First-principles data

LuO₄Sr [Cm, no. 8] | MACE-MPA-0 (machine-learned potential) | average volume per atom: 14.7 Å^3/atom
Ga3Al2N4As [R3m] | SevenNet-l3i5 (machine-learned potential) (remark: doubtful: it relaxed to a cell whose proportions differ from the given one's by over 8%) | average volume per atom: 12.8 Å^3/atom
FNaO₄SZn [C2/c, no. 15] | SevenNet-l3i5 (machine-learned potential) | average volume per atom: 12.2 Å^3/atom
BeHg₃Te₄ [P4̄3m, no. 215] | SOGGA | average volume per atom: 30.6 Å^3/atom
PtRh₃Sr₂ [R3̄m, no. 166] | OFR2 | average volume per atom: 18.8 Å^3/atom
In3GaTe2SeS [Cm] | HSE06+D3(BJ) | average volume per atom: 29.6 Å^3/atom
half-Heusler AsCdNa | r²SCAN+D3(BJ) | average volume per atom: 22.9 Å^3/atom [experimental value: AsCdNa (Pnma): volume = 22.71 Å³/atom (diffraction)]
CsCl-type AlRu, ε_biax = +1.5% in the (110) plane | DFT-HSE06 | average volume per atom: 13.4 Å^3/atom [experimental value: unstrained AlRu (Pm-3m): volume = 13.39 Å³/atom (diffraction)]
AgZn [R3̄m, no. 166] | DFT (LDA) | average volume per atom: 14.8 Å^3/atom [experimental value: AgZn (Pm-3m): volume = 15.72 Å³/atom (diffraction)]
Al₂OS₅Si₂ [Cm, no. 8] | DFT-HSE06 | average volume per atom: 17.5 Å^3/atom
In₁₂Mn [Im3̄, no. 204] | SevenNet-l3i5 (machine-learned potential) | average volume per atom: 25.6 Å^3/atom
spinel MgSc₂Se₄ [Fd3̄m, no. 227] | DFT-r2SCAN | average volume per atom: 24.9 Å^3/atom
CuGeP₂ [I4̄2d, no. 122] | MACE-MPA-0 (machine-learned potential) | average volume per atom: 19.2 Å^3/atom
BNi [I4₁/amd, no. 141] | DFT-PBEsol | average volume per atom: 7.9 Å^3/atom [experimental value: BNi (Cmcm): volume = 8.02 Å³/atom (diffraction)]
Mg₂OSc₂Si₂ [I4/mmm, no. 139] | DFT-PBEsol | average volume per atom: 17.7 Å^3/atom
Cd₅S₂Se₂Te [R3m, no. 160] | vdW-DF-C09 | average volume per atom: 28.2 Å^3/atom
CaCuGa₃ [F222, no. 22] | DFT-PBEsol | average volume per atom: 17.9 Å^3/atom
Mo2Co [I4/mcm] | DFT-r2SCAN | average volume per atom: 13.8 Å^3/atom
Al₅GaP₆ [P4̄m2, no. 115], under 4 GPa | GFN1-xTB (tight binding) | average volume per atom: 20.5 Å^3/atom
monoclinic O₂Zr | BEEF-vdW | average volume per atom: 12.1 Å^3/atom [experimental value: volume = 11.88 Å³/atom (diffraction)]
RuSi₂Ti₂ [C2/m, no. 12] | vdW-DF-cx | average volume per atom: 14.7 Å^3/atom
GeMgV [P4/nmm, no. 129], under 2 GPa | DFT (LDA) | average volume per atom: 15.6 Å^3/atom
Ag₂Ba [P6/mmm, no. 191] | DFT-PBEsol | average volume per atom: 28.3 Å^3/atom [experimental value: Ag2Ba (Imma): volume = 27.99 Å³/atom (293 K, diffraction)]
AlGa₂InO₆ [R3̄, no. 148], ε_biax = -0.75% in the (0001) plane | DFT-PBEsol | average volume per atom: 10.4 Å^3/atom